Benchmark for Ce2O2S (P-3m1)

Lattice constant a
- experiment: 4.004 Å (A-type rare earth oxide)
- calculated, PBE: 3.954 Å
- calculated, PBEsol: 3.902 Å

Formation energy
- experiment: -430 kcal/mol, or -3.73 eV/atom (formation enthalpy, 298 K)
- experiment: -1696.6 kJ/mol, or -3.5168 eV/atom (formation enthalpy, hexagonal, 298 K)
- calculated, r²SCAN: -3.386 eV/atom
- calculated, HSE06: -3.577 eV/atom
- calculated, SOGGA: -3.016 eV/atom
- calculated, MACE-MPA-0 (machine-learned potential): -3.158 eV/atom
- calculated, r²SCAN+rVV10: -3.4 eV/atom
- calculated, PBEsol: -3.083 eV/atom

Density
- experiment: 6.01 g/cm³ (X-ray)
- experiment: 6 g/cm³ (hexagonal, 298 K)
- experiment: 5990 kg/m³, or 5.99 g/cm³
- calculated, r²SCAN+rVV10: 6.08 g/cm³
- calculated, r²SCAN: 6.01 g/cm³
- calculated, PBEsol: 6.48 g/cm³
- calculated, PBE: 6.205 g/cm³

Lattice constant c
- experiment: 6.83 Å (Ce2O2S type)
- experiment: 6.872 Å (A-type rare earth oxide)
- experiment: 6.888 Å (trigonal oxysulphide, 0.072 K, neutron powder diffraction)
- experiment: 6.876 Å (powder XRD)
- calculated, PBEsol: 6.685 Å
- calculated, PBE: 6.805 Å